Simulation summary

## Pt2CaNa2 (I4/mmm)
r²SCAN results
cell volume per atom: 20.5 Å^3/atom

## Al3SbI6 (Cm)
r²SCAN+rVV10 results
cell volume per atom: 38.0 Å^3/atom

## SrLa4Al6O16 (Pm)
r²SCAN results
cell volume per atom: 12.0 Å^3/atom

## Al12Gd12Sr6O41 (Cm)
r²SCAN results
cell volume per atom: 11.4 Å^3/atom

## ThBi24Pb3Te12Se12S4 (Cm)
r²SCAN+rVV10 results
cell volume per atom: 31.8 Å^3/atom

## Ir2MgSi (Fm-3m)
BEEF-vdW results
cell volume per atom: 13.8 Å^3/atom

## WO3 (tungsten(VI) oxide) (P1)
r²SCAN results
cell volume per atom: 16.4 Å^3/atom
experiment: WO3 (P21/c): volume 13.24 Å³/atom (diffraction)

## CrTi4N5 (I4/mmm)
r²SCAN results
cell volume per atom: 9.4 Å^3/atom

## GaZn2Li4SbS8 (P1)
r²SCAN+rVV10 results
cell volume per atom: 20.6 Å^3/atom

## Ti11Ba4O26 (P1)
r²SCAN+rVV10 results
cell volume per atom: 12.9 Å^3/atom

## SnHgAg2S4 (I-42m)
r²SCAN results
cell volume per atom: 24.7 Å^3/atom

## In2SiF6 (P-3m1)
r²SCAN results
cell volume per atom: 15.5 Å^3/atom

## Mo2WO6 (I4/m)
r²SCAN+U results
cell volume per atom: 14.8 Å^3/atom

## wurtzite zinc sulphide (P63mc)
r²SCAN+rVV10 results
cell volume per atom: 19.4 Å^3/atom
experiment: volume 19.81 Å³/atom (diffraction)

## Ni2O3 (C2/m)
r²SCAN+U results
cell volume per atom: 10.1 Å^3/atom

## Be3Rh4 (I4/mmm)
LDA results
cell volume per atom: 10.6 Å^3/atom

## Cu2ZrP2 (Pnma)
r²SCAN results
cell volume per atom: 15.2 Å^3/atom

## Mo3Co2Si3 (Pm)
r²SCAN results
cell volume per atom: 12.5 Å^3/atom

## Mg6GeO8 (Cmmm)
HSE results
cell volume per atom: 9.8 Å^3/atom

## VZn (Cmme)
r²SCAN results
cell volume per atom: 13.5 Å^3/atom

## Bi4Re16Ta14Hf4Li (P4/mmm)
r²SCAN results
cell volume per atom: 18.3 Å^3/atom

## Tl2CdZnF6 (P2/c)
r²SCAN+rVV10 results
cell volume per atom: 15.8 Å^3/atom

## W3TiNaSi8N16 (P-6m2)
r²SCAN results
cell volume per atom: 11.3 Å^3/atom

## Sn2KI4Cl (Cmcm)
r²SCAN results
cell volume per atom: 45.1 Å^3/atom

## InCuI4 (I-4)
HSE results
cell volume per atom: 43.2 Å^3/atom

## ScNa3Ge2Se6 (P312)
r²SCAN+rVV10 results
cell volume per atom: 24.8 Å^3/atom

## ZrMoO5 (C2/c)
r²SCAN results
cell volume per atom: 16.5 Å^3/atom

## Zn2Hf2GeSi (Pmn21)
r²SCAN results
cell volume per atom: 16.3 Å^3/atom

## Al2GaScCa4O10 (P21/c)
GGA-PBEsol results
cell volume per atom: 12.2 Å^3/atom

## Zn2Cd2PSe2Br (Pc)
r²SCAN+rVV10 results
cell volume per atom: 25.6 Å^3/atom

## LuCuHfS4 (P4122)
r²SCAN results
cell volume per atom: 20.9 Å^3/atom

## AlZn2Mg4LiTe8 (I-4m2)
r²SCAN results
cell volume per atom: 31.6 Å^3/atom